Simulation summary

half-Heusler ZrCoSb (space group F-43m) was studied in OFR2, where its longitudinal speed of sound equals 5.64 km/s, its transverse speed of sound equals 3.21 km/s and its Debye temperature equals 401 K. In experiments on it, the longitudinal speed of sound is 5.623 km/s, the transverse speed of sound is 3.144 km/s (half-Heusler, ceramic) and the Debye temperature is 392 K (polycrystal, from elastic constants, from speeds of sound). Within revTPSS, monoclinic GaTe (space group C2/m) is found to have a longitudinal speed of sound of 2.10 km/s, a transverse speed of sound of 1.31 km/s and a Debye temperature of 112 K. Experimentally, it has a Debye temperature of 158 K (monoclinic). Heusler AlHfPd₂ (space group Fm3̄m, no. 225) was studied in LAK, where its longitudinal speed of sound equals 4.24 km/s, its transverse speed of sound equals 1.54 km/s and its Debye temperature equals 203 K. In experiments on it, the Debye temperature is 177 K (cubic Heusler, calorimetric, heat capacity). 1T-CrTe2 (space group P-3m1) was studied in r2SCAN+D3 (remark: D3 may have made this false), where its longitudinal speed of sound equals 3.06 km/s, its transverse speed of sound equals 1.59 km/s and its Debye temperature equals 175 K.